Computed values

As measured, Sb2Te2Se (R-3m) has a band gap of 0.34 eV (296 K, optical transmission). We ran HSE on tetradymite-type Sb2Te2Se and found that its theoretical smallest direct band-gap energy Eg,dir is 0.35 eV and its theoretical band-gap energy (incl. SOC) is 0.00 eV.